How well do first-principles methods describe Ce(IO3)4 (P42/n)?

### Volume
| source | value | notes |
|---|---|---|
| r2SCAN+rVV10 | 14.98 Å³/atom | calculated |
| experiment | 15.34 Å³/atom | diffraction |